Relaxed structures from a DFT study of Ni on Ga's site in Ga2O3 (R-3c)

They can include metastable forms, forms that only their symmetry keeps from distorting, and reference structures, such as a clean host or a free molecule. Many lattices were held, and may come from another functional.

A supercell with the defect (31 Ga, 1 Ni and 48 O atoms, charge -1, net moment 2 μB), relaxed in r2SCAN:
80
Lattice="-4.9964 -8.6539 0 -9.9927 0 0 -4.9964 -2.8846 -8.9768" pbc="T T T"
Ga -14.99 -8.653 -8.682
Ga -9.986 -8.663 -8.669
Ga -12.504 -4.327 -8.668
Ga -7.49 -4.315 -8.668
O -14.026 -10.088 -7.855
O -8.962 -10.056 -7.885
O -16.713 -8.768 -7.854
O -11.729 -8.772 -7.855
O -14.23 -7.1 -7.854
O -9.232 -7.074 -7.852
O -11.506 -5.775 -7.854
O -6.522 -5.769 -7.856
O -14.221 -4.518 -7.884
O -9.241 -4.453 -7.852
O -11.729 -2.76 -7.855
O -6.797 -2.729 -7.884
Ga -12.499 -7.217 -7.026
Ga -7.487 -7.215 -7.026
Ga -9.995 -2.875 -7.026
Ni -4.997 -2.885 -7.003
Ga -17.523 -10.112 -6.454
Ga -12.461 -10.118 -6.453
Ga -14.986 -5.732 -6.453
Ga -9.993 -5.769 -6.441
O -15.76 -10.227 -5.612
O -10.763 -10.198 -5.577
O -13.245 -8.537 -5.612
O -8.251 -8.521 -5.608
O -15.966 -7.201 -5.611
O -10.976 -7.206 -5.605
O -13.247 -5.906 -5.608
O -8.257 -5.903 -5.607
O -10.749 -4.202 -5.607
O -5.775 -4.224 -5.577
O -13.443 -2.888 -5.576
O -8.483 -2.884 -5.607
Ga -14.99 -8.654 -4.797
Ga -9.994 -8.651 -4.78
Ga -12.489 -4.329 -4.78
Ga -7.499 -4.329 -4.78
Ga -12.494 -7.214 -4.196
Ga -7.492 -7.212 -4.196
Ga -9.994 -2.88 -4.196
Ga -4.997 -2.884 -4.249
O -6.511 -8.654 -3.37
O -11.516 -8.645 -3.351
O -14.232 -7.34 -3.369
O -9.237 -7.335 -3.37
O -11.73 -5.637 -3.37
O -6.742 -5.647 -3.35
O -9.013 -4.33 -3.372
O -4.014 -4.321 -3.366
O -6.732 -3.016 -3.365
O -9.237 -1.309 -3.369
O -4.245 -1.313 -3.365
O -11.722 -3.011 -3.35
Ga -9.994 -5.769 -2.536
Ga -4.989 -5.763 -2.538
Ga -7.495 -1.452 -2.538
Ga -2.508 -1.438 -2.538
Ga -10.005 -8.656 -1.951
Ga -12.488 -4.316 -1.951
Ga -7.487 -4.336 -1.951
Ga -14.99 -8.654 -1.943
O -13.248 -8.792 -1.128
O -8.267 -8.784 -1.144
O -10.763 -7.081 -1.125
O -5.751 -7.079 -1.128
O -13.466 -5.757 -1.143
O -8.475 -5.779 -1.124
O -10.743 -4.45 -1.125
O -5.75 -4.46 -1.117
O -8.248 -2.769 -1.144
O -3.259 -2.752 -1.117
O -10.983 -1.44 -1.127
O -5.983 -1.445 -1.116
Ga -12.508 -7.207 -0.288
Ga -7.492 -7.228 -0.288
Ga -9.981 -2.873 -0.288
Ga -4.997 -2.885 -0.293

A supercell with the defect (63 Ga, 1 Ni and 96 O atoms, charge -1, net moment 2 μB), relaxed in r2SCAN:
160
Lattice="9.9927 -5.7693 -4.4884 0 11.5386 -4.4884 9.9927 5.7693 4.4884" pbc="T T T"
Ni 9.993 5.769 -7.001
Ga 9.996 2.923 -6.451
Ga 7.526 7.19 -6.451
Ga 12.456 7.195 -6.451
O 9.236 -1.569 -5.611
O 9.012 1.45 -5.613
O 11.738 2.751 -5.609
O 9.216 4.431 -5.573
O 6.506 5.767 -5.609
O 11.54 5.767 -5.572
O 9.221 7.111 -5.572
O 14.223 7.08 -5.613
O 6.742 8.778 -5.614
O 11.734 8.79 -5.609
O 16.726 8.783 -5.611
O 4.016 10.093 -5.611
Ga 9.991 0.004 -4.79
Ga 7.491 4.323 -4.782
Ga 12.496 4.326 -4.782
Ga 5.001 8.653 -4.79
Ga 9.991 8.659 -4.782
Ga 14.986 8.651 -4.79
Ga 9.999 -2.894 -4.178
Ga 7.496 1.442 -4.194
Ga 12.489 1.444 -4.198
Ga 4.998 5.77 -4.198
Ga 9.993 5.769 -4.246
Ga 14.989 5.771 -4.194
Ga 2.487 10.095 -4.178
Ga 7.493 10.095 -4.194
Ga 12.49 10.095 -4.198
Ga 17.492 10.107 -4.178
O 11.027 -4.286 -3.394
O 8.255 -3.003 -3.367
O 5.754 -1.309 -3.367
O 10.751 -1.302 -3.368
O 8.475 0.001 -3.366
O 13.473 0 -3.369
O 5.753 1.312 -3.365
O 10.749 1.318 -3.367
O 13.251 3.013 -3.367
O 5.976 4.326 -3.367
O 10.977 4.331 -3.358
O 15.973 4.327 -3.365
O 3.257 5.64 -3.369
O 8.255 5.636 -3.358
O 5.759 7.34 -3.367
O 10.746 7.341 -3.358
O 15.748 7.339 -3.366
O 3.49 8.648 -3.368
O 13.47 8.65 -3.367
O 18.459 8.651 -3.367
O 0.768 9.901 -3.395
O 5.756 9.968 -3.366
O 10.751 9.97 -3.367
O 15.737 9.962 -3.368
O 3.265 11.66 -3.367
O 8.252 11.67 -3.365
O 13.249 11.667 -3.369
O 18.184 11.693 -3.395
O 8.243 3.005 -3.349
O 13.262 5.636 -3.348
O 8.473 8.667 -3.348
Ga 7.494 -1.447 -2.536
Ga 12.491 -1.45 -2.543
Ga 4.995 2.884 -2.539
Ga 9.992 2.893 -2.545
Ga 14.99 2.884 -2.539
Ga 2.491 7.215 -2.543
Ga 7.502 7.208 -2.544
Ga 12.484 7.207 -2.545
Ga 17.492 7.213 -2.536
Ga 4.993 11.542 -2.536
Ga 9.992 11.54 -2.539
Ga 14.995 11.543 -2.543
Ga 9.994 0.004 -1.954
Ga 14.983 0.001 -1.956
Ga 2.501 4.332 -1.956
Ga 7.497 4.329 -1.951
Ga 12.488 4.329 -1.951
Ga 4.999 8.651 -1.954
Ga 9.993 8.651 -1.951
Ga 14.985 8.653 -1.954
Ga 12.493 12.976 -1.956
Ga 4.991 0 -1.946
Ga 17.489 4.322 -1.946
Ga 7.497 12.986 -1.946
O 9.01 -1.431 -1.117
O 14.005 -1.439 -1.121
O 6.733 -0.128 -1.121
O 11.734 -0.126 -1.125
O 16.715 -0.13 -1.144
O 4.232 1.573 -1.122
O 9.235 1.573 -1.121
O 14.226 1.573 -1.132
O 1.522 2.897 -1.144
O 6.511 2.885 -1.121
O 11.508 2.885 -1.123
O 16.507 2.879 -1.122
O 4.242 4.201 -1.131
O 9.234 4.197 -1.116
O 14.232 4.196 -1.121
O 1.743 5.899 -1.121
O 6.737 5.899 -1.123
O 11.733 5.899 -1.116
O 16.729 5.896 -1.121
O 4.016 7.209 -1.125
O 9.01 7.212 -1.116
O 14.005 7.211 -1.121
O 6.737 8.524 -1.121
O 11.732 8.523 -1.123
O 16.719 8.518 -1.117
O 4.248 10.22 -1.117
O 9.235 10.227 -1.121
O 14.228 10.225 -1.125
O 6.515 11.541 -1.121
O 11.51 11.534 -1.132
O 14.229 12.849 -1.121
O 9.239 12.856 -1.122
O 11.74 14.542 -1.144
Ga 2.483 1.449 -0.285
Ga 7.495 1.442 -0.294
Ga 12.49 1.444 -0.298
Ga 17.489 1.426 -0.286
Ga 4.998 5.769 -0.298
Ga 9.993 5.769 -0.288
Ga 14.989 5.77 -0.294
Ga 7.494 10.095 -0.294
Ga 12.49 10.095 -0.298
Ga 10.006 14.433 -0.285
Ga 5 2.884 0.294
Ga 9.991 2.886 0.295
Ga 14.987 2.888 0.294
Ga 7.496 7.212 0.295
Ga 12.491 7.21 0.295
Ga 9.99 11.535 0.294
O 5.983 1.441 1.122
O 10.973 1.439 1.114
O 15.947 1.456 1.123
O 3.281 2.769 1.123
O 8.25 2.757 1.122
O 13.246 2.756 1.113
O 5.757 4.459 1.113
O 10.748 4.456 1.122
O 8.478 5.772 1.122
O 13.473 5.766 1.122
O 5.753 7.086 1.114
O 10.753 7.08 1.122
O 8.255 8.785 1.122
O 13.253 8.783 1.114
O 10.976 10.093 1.113
O 8.249 11.407 1.122
O 10.751 13.083 1.123
Ga 7.493 4.332 1.956
Ga 12.487 4.323 1.956
Ga 9.998 8.653 1.956
Ga 9.993 5.769 2.556
O 9.003 4.326 3.361
O 11.738 5.634 3.361
O 9.237 7.348 3.361

A supercell with the defect (31 Ga, 1 Ni and 48 O atoms, charge -1, net moment 2 μB), relaxed in HSE06:
80
Lattice="-4.9859 -8.6358 0 -9.9717 0 0 -4.9859 -2.8786 -8.9693" pbc="T T T"
Ga -14.958 -8.635 -8.671
Ga -9.964 -8.644 -8.658
Ga -12.476 -4.319 -8.658
Ga -7.475 -4.306 -8.658
O -8.94 -10.03 -7.882
O -14.188 -4.514 -7.882
O -6.788 -2.724 -7.882
O -14.001 -10.067 -7.848
O -11.701 -8.752 -7.848
O -16.675 -8.746 -7.848
O -14.197 -7.089 -7.848
O -9.211 -7.061 -7.846
O -11.484 -5.764 -7.848
O -6.51 -5.757 -7.849
O -9.221 -4.442 -7.846
O -11.703 -2.758 -7.848
Ga -12.472 -7.202 -7.025
Ga -7.47 -7.199 -7.025
Ga -9.974 -2.869 -7.025
Ni -4.986 -2.879 -6.996
Ga -17.485 -10.089 -6.445
Ga -12.436 -10.097 -6.445
Ga -9.972 -5.757 -6.432
Ga -14.953 -5.721 -6.445
O -15.727 -10.204 -5.608
O -10.743 -10.174 -5.573
O -13.218 -8.521 -5.608
O -8.235 -8.506 -5.604
O -15.929 -7.186 -5.607
O -10.95 -7.192 -5.601
O -13.219 -5.891 -5.604
O -8.24 -5.889 -5.603
O -10.727 -4.195 -5.603
O -5.763 -4.219 -5.572
O -13.411 -2.882 -5.572
O -8.463 -2.879 -5.603
Ga -14.958 -8.636 -4.799
Ga -9.973 -8.633 -4.781
Ga -12.462 -4.32 -4.781
Ga -7.481 -4.32 -4.781
Ga -12.467 -7.198 -4.189
Ga -7.476 -7.197 -4.189
Ga -9.972 -2.875 -4.189
Ga -4.986 -2.878 -4.24
O -6.5 -8.635 -3.369
O -14.2 -7.323 -3.367
O -9.217 -7.318 -3.369
O -11.703 -5.627 -3.369
O -8.996 -4.322 -3.37
O -4.006 -4.312 -3.364
O -6.716 -3.008 -3.363
O -9.216 -1.309 -3.367
O -4.235 -1.312 -3.363
O -11.494 -8.628 -3.348
O -6.725 -5.638 -3.347
O -11.696 -3.002 -3.347
Ga -9.972 -5.757 -2.538
Ga -4.977 -5.752 -2.541
Ga -7.479 -1.45 -2.541
Ga -2.502 -1.434 -2.541
Ga -14.958 -8.636 -1.938
Ga -9.985 -8.638 -1.946
Ga -12.46 -4.306 -1.946
Ga -7.471 -4.329 -1.946
O -13.221 -8.772 -1.128
O -8.252 -8.764 -1.146
O -10.742 -7.068 -1.124
O -5.739 -7.067 -1.128
O -8.454 -5.769 -1.124
O -13.434 -5.744 -1.145
O -10.72 -4.438 -1.125
O -5.738 -4.449 -1.116
O -8.23 -2.767 -1.146
O -3.252 -2.749 -1.116
O -10.957 -1.437 -1.127
O -5.967 -1.443 -1.115
Ga -12.483 -7.191 -0.292
Ga -7.475 -7.216 -0.292
Ga -9.957 -2.866 -0.292
Ga -4.986 -2.879 -0.298

A supercell with the defect (31 Ga, 1 Ni and 48 O atoms, charge -1, net moment 2 μB), relaxed in PBEsol:
80
Lattice="-5.0039 -8.667 0 -10.0078 0 0 -5.0039 -2.889 -8.9679" pbc="T T T"
Ga -15.012 -8.666 -8.666
Ga -10 -8.68 -8.649
Ga -12.525 -4.333 -8.649
Ga -7.498 -4.319 -8.649
O -8.978 -10.081 -7.875
O -14.249 -4.518 -7.874
O -6.797 -2.731 -7.874
O -14.043 -10.104 -7.849
O -16.74 -8.784 -7.848
O -11.747 -8.786 -7.848
O -14.252 -7.107 -7.847
O -9.247 -7.084 -7.845
O -11.522 -5.784 -7.847
O -6.53 -5.779 -7.85
O -9.254 -4.461 -7.844
O -11.747 -2.763 -7.848
Ga -12.518 -7.228 -7.028
Ga -7.498 -7.226 -7.028
Ga -10.009 -2.879 -7.028
Ni -5.004 -2.89 -6.988
Ga -17.551 -10.129 -6.442
Ga -12.477 -10.135 -6.442
Ga -10.008 -5.778 -6.428
Ga -15.008 -5.738 -6.442
O -15.783 -10.245 -5.608
O -10.773 -10.217 -5.578
O -13.263 -8.55 -5.608
O -8.262 -8.534 -5.604
O -15.991 -7.211 -5.606
O -10.994 -7.217 -5.6
O -13.265 -5.917 -5.604
O -8.267 -5.915 -5.602
O -10.763 -4.207 -5.602
O -5.783 -4.224 -5.578
O -13.468 -2.896 -5.577
O -8.497 -2.888 -5.602
Ga -15.012 -8.668 -4.803
Ga -10.007 -8.663 -4.785
Ga -12.507 -4.337 -4.785
Ga -7.511 -4.335 -4.785
Ga -12.513 -7.225 -4.184
Ga -7.501 -7.223 -4.185
Ga -10.009 -2.884 -4.185
Ga -5.004 -2.888 -4.239
O -11.53 -8.66 -3.35
O -6.518 -8.667 -3.368
O -14.253 -7.353 -3.366
O -9.25 -7.348 -3.367
O -11.749 -5.644 -3.367
O -9.024 -4.337 -3.369
O -4.018 -4.328 -3.365
O -6.742 -3.022 -3.364
O -9.252 -1.309 -3.366
O -4.252 -1.313 -3.364
O -6.752 -5.652 -3.349
O -11.742 -3.016 -3.349
Ga -10.008 -5.778 -2.542
Ga -4.996 -5.772 -2.544
Ga -7.505 -1.454 -2.544
Ga -2.511 -1.44 -2.544
Ga -15.012 -8.667 -1.932
Ga -10.019 -8.67 -1.941
Ga -12.506 -4.323 -1.941
Ga -7.498 -4.343 -1.941
O -13.265 -8.809 -1.128
O -8.277 -8.8 -1.142
O -10.779 -7.091 -1.125
O -5.758 -7.088 -1.129
O -13.488 -5.766 -1.141
O -8.489 -5.789 -1.123
O -10.757 -4.459 -1.125
O -5.757 -4.469 -1.117
O -8.259 -2.772 -1.143
O -3.262 -2.756 -1.116
O -11.002 -1.442 -1.127
O -5.993 -1.447 -1.115
Ga -12.528 -7.219 -0.296
Ga -7.501 -7.24 -0.296
Ga -9.996 -2.876 -0.296
Ga -5.004 -2.89 -0.302
